Calculated properties

r2SCAN meta-GGA gives the vanadium manganese silicide VMn2Si (space group P4/mmm, no. 123) (-1.5% (001) biaxial strain) (remark: doubtful) a magnetization M of 0.62 Bohr magnetons per atom.
BEEF-vdW gives Ti3Te2Se (space group C2/m) a formation enthalpy of -0.78 eV per atom.
PBEsol+U+SOC predicts that the Eu-Pt compound EuPt (space group P6_3/mmc, no. 194) has an electronic density of states near the Fermi level (within about 0.2 eV) of 0.399 states/eV per atom, a maximum local spin moment of 6.704 Bohr magnetons and a largest single-atom μ_orb (magnitude) of 0.066 Bohr magnetons.
r2SCAN meta-GGA predicts that LaBiO4 (space group C2/c) (+1% uniaxial strain along [010]) has a volume of 14.9 Å³ per atom.
HSE06 hybrid DFT gives the strontium iron lead oxide Sr2FePbO6 (space group I4/m, no. 87) (remark: not the ground state) a calculated bandgap energy of 0.00 eV.
MACE-MPA-0 (machine-learned potential) predicts that AgSc2CSn (space group P4/mmm, no. 123) has a formation enthalpy of -0.42 eV per atom.
r2SCAN meta-GGA predicts that the scandium silver sulfide Sc5AgS8 (space group F-43m, no. 216) (+1% (111) biaxial strain) has a volume of 22.3 Å³ per atom.
r2SCAN meta-GGA predicts that the sodium tin arsenide NaSnAs (space group P6_3mc, no. 186) has a formation enthalpy of -0.42 eV per atom.
GGA-PBEsol gives HfZrIr2Co2In2 (space group P-4m2, no. 115) (ε_biax = -2.4% in the (001) plane, all other strains zero) an electronic density of states near the Fermi level (within about 0.2 eV) of 0.474 states/eV per atom, a spin polarisation near the Fermi level of 29.06 %, a maximum local spin moment of 0.865 Bohr magnetons, an E_MCA (positive: easy axis, negative: easy plane) of -0.066 meV atom⁻¹, a uniaxial magnetocrystalline anisotropy constant K_u (positive for easy axis) of -0.693 MJ/m³ and an orbital magnetic moment μ_L of the most magnetic species of 0.019 Bohr magnetons.
r2SCAN meta-GGA gives the strontium magnesium iron oxide Sr3MgFe2O9 (space group P3m1, no. 156) a CBM effective mass of 0.59 m_e.
PET-OMat-S (machine-learned potential) predicts that the Sr-Ag-Sn compound SrAg2Sn3 (space group P6/mmm, no. 191) (same cell size and shape as SrAg2Al3) has an arithmetic mean of the Voigt and Reuss shear moduli of 40.22 GPa, a Hill-averaged Young's modulus of 110.6 GPa, a C11 of 196.6 GPa, a C12 of 107.8 GPa, a C13 of 120.1 GPa and a C33 of 254.4 GPa.
rev-vdW-DF2 predicts that Pt5S8Se2 (space group P-3m1, no. 164) (+1% axial strain in the [1-100] direction) has an E(ε) − E(0) of 0.853 meV atom⁻¹ and a stress along the uniaxial loading direction (positive for tension) of 1.483 GPa.
rSCAN predicts that the cesium platinum fluoride Cs2PtF6 (space group P-3m1, no. 164) (strained +2.25% in shear between [1-100] and [11-20]) has a calculated bandgap energy of 3.15 eV.
optPBE-vdW predicts that the Mn-Fe-In compound MnFe3In4 (space group P4/mmm, no. 123) has an electronic density of states near the Fermi level (within about 0.2 eV) of 1.006 states/eV per atom, a spin polarisation near the Fermi level of -61.18 % and a maximum local spin moment of 3.166 Bohr magnetons.
GGA-PBEsol gives Ti3Ir2NiIn2Si (space group Amm2, no. 38) a formation enthalpy of -0.64 eV per atom.
r2SCAN meta-GGA predicts that the manganese tin tantalum oxide MnSn2TaO8 (space group Immm, no. 71) has a volume of 11.7 Å³ per atom.
GGA-PBEsol predicts that Zn3SnPb2As3Sb3 (space group Cm) has a volume of 28.4 Å³ per atom.
WC predicts that Sr2AgAl (space group P21/m) has a formation enthalpy of -0.26 eV per atom.
HSE06 hybrid DFT predicts that Nb4AlGeC2 (space group P-6m2, no. 187) has a calculated bandgap energy of 0.00 eV.
GGA-PBEsol gives MgCo2Pd9 (space group I4/mmm) a formation enthalpy of -0.10 eV per atom.
GGA-PBEsol gives the Mn-Fe-Sn compound MnFe2Sn (space group P4/mmm, no. 123) (same cell size and shape as MnFe2Al) (remark: doubtful) a magnetization M of 0.22 Bohr magnetons per atom. When unstrained MnFe2Sn (P63/mmc) is measured, the saturation moment per atom is 1.468 μB (polycrystal, 10 K).
GGA-PBEsol predicts that the Mn-Pt compound Mn7Pt (space group P4/mmm, no. 123) (remark: not the ground state; doubtful) has a volume of 11.4 Å³ per atom.
SevenNet-l3i5 (machine-learned potential) predicts that the magnesium arsenide MgAs2 (space group Cmce, no. 64) (remark: without LO-TO splitting) has a highest-frequency Γ mode without LO–TO splitting of 262 cm^-1.
EAM (force field) predicts that the Fe-Co-Pt compound Fe2Co3Pt (space group P-3m1, no. 164) (+2.4% axial strain in the [0001] direction) has a volume of 11.6 Å³ per atom.